{"formula": "PdAg6Au5", "sg": "Immm", "xc": "DFT-r2SCAN", "C_abs/V of a small sphere in water (400–700 nm) [μm²/μm³]": 32, "C_abs/V of a small sphere in water (700–1350 nm) [μm²/μm³]": 1.8}
{"formula": "Sc5Pt4Sn", "sg": "P4/mmm", "xc": "DFT-r2SCAN", "Vzz at the Sn nucleus [×10²¹ V/m²]": -18.5, "asymmetry parameter η of the Sn EFG tensor": 0.00}
{"formula": "AgPdGaF6", "sg": "P42nm", "xc": "DFT-r2SCAN", "E_above_hull [meV atom⁻¹]": 54, "cohesion energy [eV atom⁻¹]": 3.66, "density ρ [g cm⁻³]": 5.34}
{"formula": "Zr2PdC", "sg": "Cmcm", "xc": "DFT-r2SCAN", "Bader partial charge averaged over Zr sites [e]": 1.69, "Bader partial charge averaged over Pd sites [e]": -1.22, "Bader partial charge averaged over C sites [e]": -2.17}
{"formula": "Sc3Ir", "sg": "Cmcm", "xc": "DFT-r2SCAN", "C_abs/V of a small sphere in water (400–700 nm) [μm²/μm³]": 19, "C_abs/V of a small sphere in water (700–1350 nm) [μm²/μm³]": 5.7}
{"formula": "Ti2MnRh3", "sg": "Cmmm", "xc": "DFT-r2SCAN", "bulk modulus [GPa]": 196}
{"formula": "Mn5Cr(PO4)6", "sg": "P1", "xc": "r2SCAN+U", "mean atomic volume [Å^3/atom]": 11.9}
{"formula": "Mg6AgGa5", "sg": "Cmmm", "xc": "DFT-r2SCAN", "interband ε2 at 0.5 eV": 101, "interband ε2 at 0.75 eV": 48, "interband ε2 at 1 eV": 37, "interband ε2 at 1.25 eV": 35, "interband ε2 at 1.5 eV": 18, "interband ε2 at 2 eV": 12}
{"formula": "Ba(PF6)2", "sg": "P1", "xc": "r2SCAN+rVV10", "in-plane effective electron mass m*e,∥ [mₑ]": 0.66, "n-type DOS effective mass [mₑ]": 0.73, "effective density of states in the conduction band at 300 K [cm⁻³]": 1.6e+19, "energy separation between the two lowest conduction bands [eV]": 1.18, "hole effective mass mh* [mₑ]": 48, "density of states effective mass of holes [mₑ]": 31}
{"formula": "LiSnO(AsO4)", "sg": "C2/c", "xc": "r2SCAN shifted to the HSE06 gap", "refractive index (589 nm, nearly ⊥ bc plane)": 1.73, "refractive index n along [010] at λ = 589 nm": 1.78, "n(589 nm) at 3° from c": 1.78}
{"formula": "Ta2NbAlB8", "sg": "P6/mmm", "xc": "DFT-r2SCAN", "ρλ along the worst axis [×10⁻¹⁶ Ω m²]": 16.5}
{"formula": "K3SbO4", "sg": "P2/c", "xc": "DFT-r2SCAN", "stiffness coefficient c11 [GPa]": 116, "stiffness coefficient c12 [GPa]": 15.2, "stiffness coefficient c13 [GPa]": 38.3, "stiffness coefficient c22 [GPa]": 99.5, "stiffness coefficient c23 [GPa]": 35.9, "stiffness coefficient c33 [GPa]": 113}
{"formula": "Ca3Cu3(AsO4)4", "sg": "C2", "xc": "r2SCAN+U", "mean atomic volume [Å^3/atom]": 13.5, "measured": "Ca3Cu3(AsO4)4 (P21/c): volume 12.87 Å³/atom (diffraction)"}
{"formula": "IrZn15", "sg": "P-6m2", "xc": "DFT-r2SCAN", "reflectance dip wavelength [nm]": 550, "dip reflectance [%]": 63}
{"formula": "ScHf2AlC", "sg": "P4/mmm", "xc": "DFT-r2SCAN", "unscreened Drude plasma frequency ħω_p [eV]": 3.94, "lowest-energy plasmon [eV]": 16.35, "threshold photon energy ħω_ib for interband absorption [eV]": 0.60, "absorptance averaged over the solar spectrum in the opaque limit [%]": 53, "daylight transmittance of a 10 nm film [%]": 19, "spectral width of the indefinite-permittivity range [eV]": 0.00}
{"formula": "CsHgIn2Br8", "sg": "R-3", "xc": "r2SCAN+rVV10", "In–Br nearest-neighbor distance [Å]": 2.52, "Hg–Br nearest-neighbor distance [Å]": 3.08, "Cs–Br nearest-neighbor distance [Å]": 3.82}
{"formula": "CeAc2CuS5", "sg": "Cmc21", "xc": "DFT-r2SCAN", "N(EF) with SOC [per eV per atom]": 0.19}
{"formula": "Ra2GdNpO6", "sg": "Fm-3m", "xc": "r2SCAN+U", "Np 5f orbital occupancy per atom": 3.6, "occupied Np 5f band center relative to the valence band maximum [eV]": -1.87, "O 2p orbital occupancy per atom": 4.9, "occupied O 2p band center relative to the valence band maximum [eV]": -3.09}
{"formula": "AlMoO4", "sg": "Cmmm", "xc": "r2SCAN+U", "n-type DOS effective mass [mₑ]": 4.8, "effective density of states in the conduction band at 300 K [cm⁻³]": 2.6e+20, "gap to the next-higher conduction band in the same spin channel [eV]": 0.35, "hole effective mass mh* [mₑ]": 2.3, "density of states effective mass of holes [mₑ]": 4.8, "valence-band effective DOS at 300 K [cm⁻³]": 2.6e+20}
{"formula": "Y4GeTe3", "sg": "I4/mmm", "xc": "r2SCAN+rVV10", "4d-projected local density of states at the Fermi level per eV per yttrium atom": 0.62, "4s-projected local density of states at the Fermi level per eV per germanium atom": 0.003, "4p-projected local density of states at the Fermi level per eV per germanium atom": 0.11, "5s-projected local density of states at the Fermi level per eV per tellurium atom": 0.005, "5p-projected local density of states at the Fermi level per eV per tellurium atom": 0.058}
{"formula": "Zr2NiRhCu2In2", "sg": "P-4m2", "xc": "DFT-r2SCAN", "computed energy gap [eV]": 0.00}
{"formula": "ferrielectric CuInP2S6", "xc": "r2SCAN+rVV10", "stiffness coefficient c11 [GPa]": 118, "stiffness coefficient c12 [GPa]": 35.8, "stiffness coefficient c13 [GPa]": 7.6, "stiffness coefficient c22 [GPa]": 116, "stiffness coefficient c23 [GPa]": 7.1, "stiffness coefficient c33 [GPa]": 35.5}
{"formula": "Sr2LaAg6", "sg": "P6/mmm", "xc": "DFT-r2SCAN", "interband ε2 at 0.5 eV": 56, "interband ε2 at 0.75 eV": 30, "interband ε2 at 1 eV": 23, "interband ε2 at 1.25 eV": 21, "interband ε2 at 1.5 eV": 15, "interband ε2 at 2 eV": 12}
{"formula": "CsTiBr3", "sg": "C2/m", "xc": "r2SCAN+U+rVV10", "hole effective mass along the a axis [mₑ]": 6.3, "hole mass along the b-axis [mₑ]": 19}
{"formula": "YCuIn", "sg": "P63/mmc", "xc": "DFT-r2SCAN", "C_abs/V of a small sphere in water (400–700 nm) [μm²/μm³]": 25, "C_abs/V of a small sphere in water (700–1350 nm) [μm²/μm³]": 7.2}
{"formula": "InNbO4", "sg": "C2/m", "xc": "DFT-r2SCAN", "average volume of indium atoms by Bader partitioning [Å^3]": 12.3, "average volume of niobium atoms by Bader partitioning [Å^3]": 9.6, "average volume of oxygen atoms by Bader partitioning [Å^3]": 15.5}
{"formula": "UO2Cl", "sg": "Cmcm", "xc": "r2SCAN+rVV10 shifted to the HSE06 gap", "zero-frequency electronic refractive index": 2.03, "ε_inf": 4.14, "refractive index n (λ = 589 nm)": 2.09, "birefringence Δn at long wavelengths": 0.154, "Δn(589 nm)": 0.177, "νd": 24}
{"formula": "Cu8Ge3", "sg": "C2/m", "xc": "DFT-r2SCAN", "mean atomic volume [Å^3/atom]": 12.6}
{"formula": "Ca2GaRhO6", "sg": "P21/c", "xc": "DFT-r2SCAN", "average volume of calcium atoms by Bader partitioning [Å^3]": 11.1, "average volume of gallium atoms by Bader partitioning [Å^3]": 6.8, "average volume of rhodium atoms by Bader partitioning [Å^3]": 10.1, "average volume of oxygen atoms by Bader partitioning [Å^3]": 12.0}
{"formula": "ZrTaRu2Si2", "sg": "Pm", "xc": "DFT-r2SCAN", "density of electronic states at εF [per eV per atom]": 0.45}
{"formula": "SbOBr", "sg": "C2/m", "case": "121Sb Mössbauer spectrum", "xc": "r2SCAN+rVV10", "antimony isomer shift referenced to InSb [mm/s]": -5.22, "eQV_zz(Sb) [mm/s]": 14.19, "Vzz at the Sb nucleus [×10²¹ V/m²]": -32.4, "asymmetry parameter η of the Sb EFG tensor": 0.08}
{"formula": "Na2U2HfS6", "sg": "C2/m", "xc": "DFT-r2SCAN", "density of electronic states at εF [per eV per atom]": 0.071}